With r2SCAN, we obtain for Ti$_{3}$CdTlB$_{4}$ (No. 156) a computed E$_{g}$ of 0.00 eV. Calculations on antimony trisulfide (No. 166) with r2SCAN+D4 yield a computed E$_{g}$ of 0.61 eV. When Sb2S3 (antimonite, Pnma) is measured, the band gap is 1.7 eV. Calculations on luzonite (Cu$_{3}$AsS$_{4}$) with an optimally tuned hybrid with spin-orbit coupling yield a computed E$_{g}$ of 1.15 eV. Experiment gives it a band gap of 1.2 eV. With PBEsol, we obtain for LaCu$_{3}$O$_{4}$ (No. 223) a computed E$_{g}$ of 0.00 eV. Calculations on Y$_{11}$Bi$_{4}$InS$_{24}$ (No. 2) with HSE06 yield a computed E$_{g}$ of 2.61 eV. Calculations on InSiTe3 (P-31m) with HSE06+D3 yield a computed E$_{g}$ of 0.79 eV. With HSE06, we obtain for Al$_{35}$CmN$_{36}$ (No. 156) a computed E$_{g}$ of 4.76 eV. With r2SCAN+rVV10, we obtain for KS$_{9}$ (No. 5) a computed E$_{g}$ of 1.40 eV. Calculations on Cs$_{2}$Sb$_{2}$As$_{4}$Te (No. 2) with r2SCAN+rVV10 yield a computed E$_{g}$ of 1.26 eV. With HSE06, we obtain for Ag$_{5}$Hg$_{2}$In$_{5}$(SO$_{4}$)$_{12}$ (No. 10) a computed E$_{g}$ of 2.72 eV. With HSE06, we obtain for B1 scandium phosphide a computed E$_{g}$ of 0.00 eV. Experimentally, ScP (Fm-3m) has a band gap of 1.1 eV. With HSE06, we obtain for CmIn31As32 (P-43m) a computed E$_{g}$ of 0.53 eV.